rutile GeO2 (P42/mnm), +1.5% biaxial strain in the (001) plane by DFT (PBE) (remark: doubtful) => mean electronic relative permittivity 4.628, long-wavelength refractive index (mean over directions) 2.151; vs experiment: unstrained GeO2 (P42/mnm): electronic permittivity 4.4 (along c); unstrained GeO2 (crystalline, 6-coordinated Ge, P42/mnm): refractive index 2.016 (at 589 nm, mean over crystal directions if anisotropic)
Sn3PtS7Se (R3m), +1% uniaxial strain along [0001], other dimensions held by DFT (r2SCAN) (remark: doubtful) => mean electronic relative permittivity 7.279, long-wavelength refractive index (mean over directions) 2.698
ZnO (F-43m) by DFT (PBEsol) (remark: doubtful) => mean electronic relative permittivity 6.654, long-wavelength refractive index (mean over directions) 2.580; vs experiment: ZnO (P63mc): electronic permittivity 3.7, refractive index 2 (visible)
W3S5Se (Cm), +1% biaxial strain in the (001) plane by PBE+D3(BJ) (remark: doubtful) => mean electronic relative permittivity 12.18, long-wavelength refractive index (mean over directions) 3.489
InGaAlN3 (P3m1) by DFT (LDA) => mean electronic relative permittivity 8.126, long-wavelength refractive index (mean over directions) 2.851
NaMgAs (P4/nmm), -0.5% uniaxial strain along [100] by DFT (PBEsol) (remark: doubtful) => mean electronic relative permittivity 8.227, long-wavelength refractive index (mean over directions) 2.868
Al3As2Sb (Imm2) by DFT (PBEsol) (remark: doubtful) => mean electronic relative permittivity 10.59, long-wavelength refractive index (mean over directions) 3.254
AlBN2 (P3m1), -1.2% uniaxial strain along [0001] by BLYP => mean electronic relative permittivity 4.674, long-wavelength refractive index (mean over directions) 2.162, birefringence (extraordinary less ordinary index) -0.025
ZrNF (F-43m), -1% uniaxial strain along [001] by DFT (PBE) => mean electronic relative permittivity 6.736
ScGaN2 (R-3m), on the lattice of ScInN2 by DFT (PBEsol) => mean electronic relative permittivity 10.13, lowest optical phonon at the zone centre (negative if imaginary) 27.16 cm⁻¹
InAl2GaO6 (R3), +3% biaxial strain in the (0001) plane, other dimensions held by BLYP+D3(BJ) => mean electronic relative permittivity 4.168, long-wavelength refractive index (mean over directions) 2.041, birefringence (extraordinary less ordinary index) -0.066
wurtzite ZnTe (P63mc), +3% biaxial strain in the (0001) plane, other dimensions held by DFT (PBEsol) (remark: doubtful) => mean electronic relative permittivity 9.064, long-wavelength refractive index (mean over directions) 3.011; vs experiment: unstrained ZnTe (F-43m): refractive index 2.7 (n_infinity, electronic long-wavelength limit); unstrained ZnTe (zincblende, F-43m): electronic permittivity 7.3